[GGA-PBEsol] Mg-In compound Mg5In [R32, no. 155]: room-temperature resistivity = 8 micro-ohm cm
[r²SCAN] Mg-Sc-Cu compound Mg2ScCu [I4/mmm, no. 139]: room-temperature resistivity = 20 micro-ohm cm
[GGA-PBEsol] W-Cu compound WCu5 [P-62m, no. 189], on the lattice of WRu5: room-temperature resistivity = 40 micro-ohm cm
[r²SCAN] WZrSi2 (tungsten zirconium silicide) [P21/m, no. 11], on the lattice of WTiSi2: room-temperature resistivity = 60 micro-ohm cm
[r²SCAN] Zr-Ag-In-Al compound ZrAgInAl [Pmmm, no. 47], on the lattice of ZrZnInAl: room-temperature resistivity = 12 micro-ohm cm
[r²SCAN] TiTa3C2P2 [P3m1, no. 156]: room-temperature resistivity = 16 micro-ohm cm
[r²SCAN] white tin (Sn), +2.4% biaxial strain in the (100) plane, other dimensions held: room-temperature resistivity = 16 micro-ohm cm; vs observed: unstrained Sn (I41/amd): resistivity = 11.5 μΩ cm (polycrystal, 273 K, handbook value)
[GGA-PBEsol] HfTi3C2 (hafnium titanium carbide) [Pm, no. 6]: room-temperature resistivity = 30 micro-ohm cm